Simulation summary

formula, space group, system, functional, volume [Å³/atom], experiment
ScPdZnSn, F-43m, -, MS-PBEl, 18, -
tetragonal AgPN2, I-42d, -, LDA, 11, -
Ta4Mo, R-3m, -, SCAN+rVV10, 17, -
tetragonal Y2CoPtC, P4/mmm, -, HSE, 17, -
orthorhombic molybdenum dichloride dioxide, Pmc2_1, -, r²SCAN+rVV10, 24, -
orthorhombic ZrTiC2, Pmmn, -, r²SCAN+SOC, 12, -
Ti, P6/mmm, +1.5% uniaxial strain along [0001], SCAN, 17, unstrained Ti (P63/mmc): volume 17.66 Å³/atom (diffraction)
rhombohedral ScSb3S6, R-3, -, GGA-PBEsol, 25, -
WNbC2, Amm2, -, GGA-PBEsol, 11, -
tetragonal HfRuIr6, P4/mmm, -, r²SCAN, 15, -
trigonal Zr2TiHfN4, P3m1, -, LDA, 11, -
tetragonal LaCuAl2Ga, I4mm, "(001) biaxial strain, ε = +3%", GGA-PBEsol, 19, -
monoclinic CdSnAsSb, Cc, -, optB88-vdW, 33, -
hexagonal AgCu6Si, P-6m2, -, r²SCAN, 12, -
orthorhombic RuIr3, Cmmm, -, rev-vdW-DF2, 14, -
SiO2, Ibam, -1.2% uniaxial strain along [100], GGA-PBEsol, 13, unstrained SiO2 (P3221): volume 12.55 Å³/atom (diffraction)
hexagonal ZrTiB4, P6/mmm, "m/n superlattice, m = 1, n = 1", GGA-PBEsol, 9, -
KInCl2, R-3m, -, GGA-PBEsol, 39, -
monoclinic strontium orthogermanate, P2_1/m, at a pressure of 6 GPa, r²SCAN, 14, -
Sc6AlN7, R-3, -, GGA-PBEsol, 11, -
orthorhombic TaGa, Cmcm, -, MACE-MPA-0 (machine-learned potential), 16, -
CdHgZn2Se4, P3m1, at 6 GPa, AM05, 23, -
monoclinic barium metaniobate, C2/m, -, mBEEF, 16, BaNb2O6 (P21/c): volume 13.86 Å³/atom (diffraction)
hexagonal Ca2Cu2SiGe, P-6m2, -, LDA, 19, -